DFT results

La3AlO (P4/mmm, No. 123) was studied in DFT (LDA), where its cell volume per atom equals 23.2 Å³ per atom.
BaCuP (P63/mmc) was studied in DFT-PBEsol, where its unit-cell parameter a equals 4.122 Å, its unit-cell parameter c equals 9.135 Å, its density ρ equals 5.729 g cm⁻³ and its average nearest-neighbour interatomic distance equals 2.686 Å. When it is measured, a = 4.239 Å (X-ray diffraction).